- NbVO4(100) surface (#119), film thickness 7.7 Å: GGA-PBEsol E_surf 0.77 J m⁻²
- BiAu3(100) surface (#59), film thickness 11.6 Å: revPBE (remark: doubtful) D(E) averaged from about 0.2 eV below to about 0.2 eV above EF 0.371 states/eV per atom
- AlTi(11-20) surface (#187), film thickness 7.1 Å: r²SCAN work function 3.39 eV
- orthorhombic SnSe (#62), 2D form, 2 layers thick: SCAN electron affinity (EA) 3.53 eV [lab value: SnSe (orthorhombic (GeS-type, Pnma)): electron affinity = 4.03 eV ((100) face, photoemission plus optical absorption)]
- double perovskite TiLa2MgO6(010) surface, film thickness 8.4 Å: LDA E_vac − E_VBM 6.18 eV
- orthorhombic NiGe(100) surface, film thickness 5.3 Å: GGA-PBEsol D(E) averaged from about 0.2 eV below to about 0.2 eV above EF 0.629 states/eV per atom
- NbAs (I41md), (100) surface, 3.4 Å film: GGA-PBEsol (remark: doubtful: the cells may differ in a second way, such as a distortion that only some of them made, so their differences needn't come from the stated change) film thickness t from the outermost nuclear positions 4.929 Å
- GaAl2N3, (010) film, about 14 Å thick ({110} on the underlying cubic axes): revTPSS electron affinity (EA) 3.22 eV